## β-HgS [F-43m], +0.5% uniaxial strain along [001]
PET-MAD-S 1.6+D3(BJ) (machine-learned potential) results
V/N: 25.7 Å³ per atom
expt.: unstrained HgS (F-43m): volume = 25.05 Å³/atom (diffraction)

## ZnBeSTe [R3m, No. 160], ε_[0001] = +1.6%, uniaxial
r²SCAN results
avg. transverse strain εT: -0.403 %

## InMoHf2 [P4/mmm, No. 123]
PET-OMat-S (machine-learned potential) results
remark: without LO-TO splitting
top zone-centre optical mode: 188 cm⁻¹

## In2Au2Sb [P-3m1, No. 164], ε_[11-20] = -1.5%, uniaxial
GGA-PBEsol results
theoretical band gap: 0.00 eV

## ordered Si0.5Sn0.5 [Pmm2, No. 25]
r²SCAN results
lowest Γ-point phonon frequency excluding acoustic modes (imaginary reported as negative): 67.94 cm⁻¹
mean phonon thermal conductivity κph at a temperature of 300 K: 33.40 W/(m·K)
isotropic average of the lattice thermal conductivity tensor at 300 K in the absence of isotopic disorder: 37.14 W/(m·K)

## Al2Ga3N2Sb3 [R3m, No. 160]
SevenNet-l3i5 (machine-learned potential) results
stiffness matrix element C11: 46.79 GPa
stiffness matrix element C12: 51.00 GPa
stiffness matrix element C13: 42.67 GPa
stiffness matrix element C33: 87.53 GPa
stiffness matrix element C44: 10.63 GPa

## AuBa [P63/mmc, No. 194]
r²SCAN results
ρ × λ parallel to the c axis: 12.19 10⁻¹⁶ Ω m²

## ordered Ga0.75Al0.25Sb [Amm2, No. 38]
GGA-PBEsol results
formation energy from the elements: -0.12 eV/atom

## ZnMnNiY [R3m, No. 160]
SevenNet-l3i5 (machine-learned potential) results
remark: doubtful: it relaxed to a cell whose proportions differ from the given one's by over 8%
V/N: 18.5 Å³ per atom

## Ti2HfZn3 [P4/mmm]
r2SCAN+SOC results
V/N: 16.0 Å³ per atom

## ZnAgAuZr [Imm2, No. 44]
LDA results
N(E) within ~0.4 eV of EF: 0.409 states/eV per atom

## In2AgPSe2 [I-4m2, No. 119]
PET-OMat-S (machine-learned potential) results
G_Hill: 18.92 GPa
E_VRH: 50.22 GPa
stiffness matrix element C11: 79.59 GPa
stiffness matrix element C12: 25.63 GPa
stiffness matrix element C13: 39.90 GPa
stiffness matrix element C33: 64.70 GPa

## GaAuMg2S4 [I-42m, No. 121]
PET-MAD-S 1.6 (machine-learned potential) results
lowest Γ-point phonon frequency excluding acoustic modes (imaginary reported as negative): -46.24 cm⁻¹

## ordered In0.25Al0.75As [I-42m, No. 121]
LDA results
theoretical smallest direct gap: 1.220 eV

## GaSb2BAs4 [P3m1]
LDA results
N(E) within ~0.2 eV of EF: 0.366 states/eV per atom

## SnSrN2 [I-42d, No. 122]
r²SCAN results
crystallographic density Dx: 5.724 g/cm3
mean NN distance: 2.202 angstrom
a: 5.927 angstrom
c-axis lattice parameter: 7.742 angstrom
mean Sr–neighbor distance (4 nearest neighbors): 2.580 angstrom

## ordered Sn0.5Ge0.25Si0.25 [Fmm2, No. 42], biaxial ε∥ = -0.5%, (100) plane
GGA-PBEsol results
V/N: 29.1 Å³ per atom

## Si4CGe3 [P-4m2, No. 115]
rev-vdW-DF2 results
V/N: 18.6 Å³ per atom

## GaTiSi [Cmcm, No. 63]
optB86b-vdW results
N(E) within ~0.2 eV of EF: 0.529 states/eV per atom

## TiBaLi2O4 [I-42m, No. 121], +1.5% [001] uniaxial strain, lateral dimensions fixed
r²SCAN results
remark: without LO-TO splitting
top zone-centre optical mode: 723 cm⁻¹

## perovskite MgKF3 [Pm-3m, No. 221]
r²SCAN results
maximum phonon frequency at Γ (simulation cell): 507.5 cm⁻¹

## KRbTl2O2 [Cm], -2.4% biaxial strain in the (010) plane, other dimensions held
EV93 results
one-third of the trace of the high-frequency dielectric tensor: 4.799
polarization-averaged long-wavelength refractive index: 2.191

## PdNiLaAs2 [F222, No. 22]
r²SCAN results
V/N: 18.5 Å³ per atom

## Ti2SnCaO6 [Amm2, No. 38]
LDA results
formation energy from the elements: -3.06 eV/atom

## SnSi4C3Ge2 [Cm]
PET-OMAD-S (machine-learned potential) results
bulk modulus B: 128 GPa

## LaMn2SbAs [Cmcm]
r²SCAN results
remark: doubtful; without LO-TO splitting
top zone-centre optical mode: 223 cm⁻¹

## ordered Mg0.4Zn0.6O [I4/mmm, No. 139], biaxial ε∥ = +2%, (001) plane
GGA-PBEsol results
remark: without LO-TO splitting
top zone-centre optical mode: 603 cm⁻¹

## ordered Mg0.5Cd0.5S [I41/amd, No. 141]
BEEF-vdW results
V/N: 19.7 Å³ per atom

## Na2Cs2OAt2 [I4/mmm, No. 139]
SG4 results
stiffness matrix element C33: 11.57 GPa
stiffness matrix element C44: 1.76 GPa
Poisson's ratio νH in the Hill approximation: 0.288

## SnZnSe2 [P63mc]
rev-vdW-DF2 results
formation energy from the elements: -0.43 eV/atom

## Zr3NbC2N2 [Cmmm, No. 65], lattice fixed to that of HfZr3C2N2
r²SCAN results
theoretical band gap: 0.00 eV

## AuSbAs [P3m1]
r²SCAN results
V/N: 22.0 Å³ per atom